Computed values

| Formula | Space group | System | Theory | Remark | Result | experiment |
|---|---|---|---|---|---|---|
| ZrIrSi | Pnma, orthorhombic | O interstitial (Oᵢ) | DFT-r2SCAN | - | E_bind (single O interstitial) 2.07 eV; effective volume of one added oxygen atom 7.9 Å³; change in total magnetic moment of the cell on adding one O atom 0.00 μ_B | - |
| weberite calcium pyroantimonate | - | - | DFT-r2SCAN | - | mean atomic volume 12.7 Å³/atom | Ca2Sb2O7 (Fd-3m): volume 12.27 Å³/atom (diffraction) |
| SrAg2Si2 | I4/mmm | (112) surface | DFT-PBE | - | specific surface energy 0.79 J/m2 | - |
| zinc monoxide | R3m, rhombohedral | - | DFT-HSE06 | - | calculated E_g^dir 2.46 eV; ρ_calc 5.66 g/cm^3; signed distance to the hull of all other phases (positive above) -957 meV per atom | ZnO (wurtzite, P63mc): band gap 3.37 eV; ZnO (zincite, P63mc): density 5.7 g/cm³ |
| beryllium-doped GaSb with a dopant concentration of 10^18.85 cm⁻³, annealed at 500 °C after growth at 625 °C, an anion share of 1 and a hydrogen partial pressure of 10^−3 bar | - | - | VASP (PBEsol with hybrid band edges) | in holes, at the solubility limit | log10 doping limit (cm⁻³) 20.03 | - |
| TaOBr₂ | C2/m, monoclinic | - | HSE06+D3 | - | magnetic moment 0.00 μB per atom | - |
| 1:1:1 H/I/OH-terminated Si(111) surface (ε = −2.5%) | - | - | DFT-PBEsol | - | grafting energy E_graft -0.436 eV per site | - |
| MnCoAl4 | F222 | - | DFT-r2SCAN | - | mean atomic volume 12.8 Å³/atom | - |
| langasite-type calcium tantalum gallium silicate | - | - | DFT-r2SCAN | - | formation energy per atom -2.91 eV per atom | - |
| BaCaSi (201) surface | Pnma, orthorhombic | - | r²SCAN+rVV10 | - | specific surface energy 0.76 J/m2 | - |
| crystal of WSe₂ grown at anion share 0.7 and a temperature of 1100 °C, with tantalum doping of 10^20.55 per cm³ | - | - | VASP (PBEsol with hybrid band edges) | - | log10 hole carrier concentration (cm-3) 20.55; E_A − E_V 0.158 eV; thermodynamic supersaturation -0.164 eV | - |
| LuAuPb (110) surface | F4̄3m, cubic | - | r²SCAN+rVV10 | - | specific surface energy 1.36 J/m2 | - |
| GaSb, doped with 10^19.35 cm⁻³ Zn, grown at 425 °C with anion share 0.75 and 10^−1 bar of hydrogen, annealed at 425 °C | - | - | HSE (33% exact exchange) defect energies in mass action | - | log10 hole carrier concentration (cm-3) 19.35; base-10 logarithm of the compensating charge per cubic centimeter 13.57; thermodynamic supersaturation -0.393 eV | - |
| RhPtGe2 | Pmn21 | (101) surface | learned potential, on a structure that it relaxed and DFT didn't | - | MLIP adsorption energy of H (MLIP-relaxed structure, no DFT relaxation) -0.26 eV; CH₃ adsorption energy from a machine learning potential (structure relaxed with that potential, not DFT) -0.03 eV; MLIP adsorption energy of H relative to that of CH₃ (MLIP-relaxed structure, no DFT relaxation) -0.24 eV | - |
| Li₂OsO₅ | R32, rhombohedral | - | DFT-r2SCAN | - | calculated energy gap 2.22 eV | - |
| ThGa₂ (110) surface | I4₁/amd, tetragonal | - | r²SCAN+rVV10 | - | workfunction 3.80 eV | - |
| L10 MnNi | P4/mmm | - | DFT-PBE | - | formation energy per atom -0.15 eV per atom | - |
| SiO2: α-quartz with 1 C and 3 N added, and 2 O removed, structure 8e41a5 | - | - | Our DFT code (PBEsol) | - | total energy change from the initial state -5.23 eV | - |
| KGdBr₄ | P2/m, monoclinic | - | r²SCAN+rVV10 | - | calculated E_g^dir 3.26 eV | - |
| Li/Cd co-doped CuI (Li: 10^15.1 cm⁻³, Cd: 10^15 cm⁻³, growth temperature: 350 °C, anion share: 0.75) | - | - | VASP (PBEsol with hybrid band edges) | - | log10 hole carrier concentration (cm-3) 19.14; E_A − E_V 0.150 eV; base-10 logarithm of the compensating charge per cubic centimeter 18.12; log₁₀(solubility/cm⁻³) 21.44; thermodynamic supersaturation -0.632 eV | - |
| Li₄TaN₃ | Ibca, orthorhombic | - | DFT-r2SCAN | - | formation energy per atom -1.05 eV per atom | - |
| Ba4Ta3O8N2 | I4/mmm | - | DFT-r2SCAN | - | magnetic moment 0.00 μB per atom | - |
| La₂SbCl₂ | P3̄m1, trigonal | - | vdW-DF3-opt2 | - | mean atomic volume 29.8 Å³/atom | - |
| Ti4VTe4 | I4/m | - | DFT-r2SCAN | - | mean atomic volume 21.5 Å³/atom | - |
| CsLuS₂ | R3̄m, rhombohedral | - | r²SCAN+rVV10 | - | mean atomic volume 27.3 Å³/atom | - |
| CsThAu₄ | R3m, rhombohedral | - | DFT-r2SCAN | - | magnetic moment 0.00 μB per atom | - |
| ScRuGa₃ | Pm3̄m, cubic | - | DFT-r2SCAN | - | calculated energy gap 0.00 eV | - |
| 3C polytype of SiC containing 10^19.5 Al dopant atoms/cm³ after growth at 2100 °C in a 10^−1 bar hydrogen ambient with anion share 0.9 | - | - | VASP (PBEsol with hybrid band edges) | hydrogen from H2 or its compound with the anion, whichever gives it the lower chemical potential | log10 hole carrier concentration (cm-3) 19.50; E_A − E_V 0.0839 eV; log₁₀(solubility/cm⁻³) 20.11; thermodynamic supersaturation -0.489 eV | - |
| LiReAl | P4/nmm | - | DFT-r2SCAN | - | ρ_calc 7.99 g/cm^3; signed distance to the hull of all other phases (positive above) 47 meV per atom; crystal binding energy relative to isolated atoms 4.43 eV per atom; electronic DOS g(E_F) 0.62 per eV per atom | - |
| LaPtGeSi₂ | Imm2, orthorhombic | - | DFT-r2SCAN | - | ρ_calc 8.09 g/cm^3; signed distance to the hull of all other phases (positive above) 45 meV per atom; crystal binding energy relative to isolated atoms 5.40 eV per atom; electronic DOS g(E_F) 0.24 per eV per atom | - |
| PbZrF6 | Cmme | - | DFT-r2SCAN | - | mean atomic volume 14.1 Å³/atom | - |
| YAg₃Cl₆ | R3̄, rhombohedral | - | r²SCAN+rVV10 | - | formation energy per atom -1.46 eV per atom | - |